Calculated properties

AsPO4 (#9) by r2SCAN → cell volume per atom 13.2 A^3/atom [experiment: AsPO4 (Pnma): volume = 12.71 Å³/atom (diffraction)]
Rb2NaScI6 (#225) by r²SCAN+rVV10 → cell volume per atom 41.2 A^3/atom
1T-SiTe2 (P-3m1) by r2SCAN → cell volume per atom 29.4 A^3/atom
L12 hafnium trialuminide (#221) by r2SCAN → cell volume per atom 16.8 A^3/atom
KMgRhF6 (Pnma) by rev-vdW-DF2 → cell volume per atom 14.0 A^3/atom
La2Yb2Sb3 (#199) by r2SCAN → cell volume per atom 31.2 A^3/atom
Li4Zn5Si3 (#187) by PBEsol → cell volume per atom 14.5 A^3/atom
Y4SiS3 (#139) by r2SCAN → cell volume per atom 22.2 A^3/atom
Pd2In3 (#164) by r²SCAN+rVV10 → cell volume per atom 19.7 A^3/atom
AgBrF4 (#140) by r²SCAN+rVV10 → cell volume per atom 14.8 A^3/atom
PdSeS (#14) by rev-vdW-DF2 → cell volume per atom 20.7 A^3/atom
rubidium hydroxide (#36) by r2SCAN → cell volume per atom 15.8 A^3/atom
Pd3As (I-4) by r2SCAN → cell volume per atom 15.3 A^3/atom
Ge2(SH)2S3 (#43) by r²SCAN+rVV10 → cell volume per atom 22.8 A^3/atom
Cs2Nb3Sn5I (P-6m2) by r2SCAN → cell volume per atom 37.5 A^3/atom
Ca4Bi2Te3Br2 (#164) by optB86b-vdW → cell volume per atom 33.7 A^3/atom
HfMoZn (#74) by r2SCAN → cell volume per atom 17.0 A^3/atom
RuCuBe2 (#123) by r2SCAN → cell volume per atom 10.1 A^3/atom
Rb3V5O14 (#157) by r2SCAN → cell volume per atom 16.5 A^3/atom [experiment: volume = 15.78 Å³/atom (293 K, diffraction)]
LuRhSn (#189) by r²SCAN+rVV10 → cell volume per atom 19.8 A^3/atom
LaOBr2 (#12) by r²SCAN+rVV10 → cell volume per atom 24.2 A^3/atom
Ta4NiH5 (#44) by r2SCAN → cell volume per atom 9.6 A^3/atom
ordered Na0.2Li0.8I (#36) by r²SCAN+rVV10 → cell volume per atom 34.0 A^3/atom
Cu3FeS8 (#148) by r2SCAN → cell volume per atom 15.3 A^3/atom